DFT results

Measurements on CaIrO3 (Cmcm) find a saturation moment per atom of 0.008 μB (polycrystal, 5 K, SQUID magnetometry).
Q: What does r²SCAN give for orthorhombic perovskite CaIrO3 (remark: the magnetic order is undecided)?
A: The highest magnetic moment on any atom is 0.43 μB, the saturation magnetisation μ_0M_s is 0.00 T and the E(lowest non-FM order) − E(FM) is 0.0 meV per magnetic atom.

Q: What does r²SCAN give for CuAl3O6 in R3?
A: The highest magnetic moment on any atom is 0.98 μB, the saturation magnetisation μ_0M_s is 0.00 T and the E(lowest non-FM order) − E(FM) is -30 meV per magnetic atom.

Task: estimate the r²SCAN result for GeRu3Te2 in P6_3/mmc (remark: the magnetic order is undecided).
Answer: highest magnetic moment on any atom 0.39 μB, saturation magnetisation μ_0M_s 0.00 T, abs(P(EF)) 0.00 % and E(lowest non-FM order) − E(FM) -2 meV per magnetic atom

Q: What does r²SCAN give for Fe4CoAs4H in I4/m?
A: The highest magnetic moment on any atom is 2.38 μB, the saturation magnetisation μ_0M_s is 0.00 T, the abs(P(EF)) is 0.00 % and the E(lowest non-FM order) − E(FM) is -37 meV per magnetic atom.

Task: estimate the r²SCAN result for Li3CoN2 in Ibam.
Answer: highest magnetic moment on any atom 1.87 μB, saturation magnetisation μ_0M_s 0.00 T and E(lowest non-FM order) − E(FM) -167 meV per magnetic atom

Task: estimate the r²SCAN+U result for Ni5OF8 in Immm.
Answer: highest magnetic moment on any atom 1.75 μB, saturation magnetisation μ_0M_s 0.00 T and E(lowest non-FM order) − E(FM) -27 meV per magnetic atom

Task: estimate the r²SCAN result for SrFe7Sc15InS32 in R3m.
Answer: highest magnetic moment on any atom 3.35 μB, saturation magnetisation μ_0M_s 0.04 T and E(lowest non-FM order) − E(FM) -14 meV per magnetic atom

Q: What does r²SCAN+U+rVV10 give for Ni(NO3)2 in P-3 (remark: the magnetic order is undecided)?
A: The highest magnetic moment on any atom is 1.70 μB, the saturation magnetisation μ_0M_s is 0.26 T and the E(lowest non-FM order) − E(FM) is 0.0 meV per magnetic atom.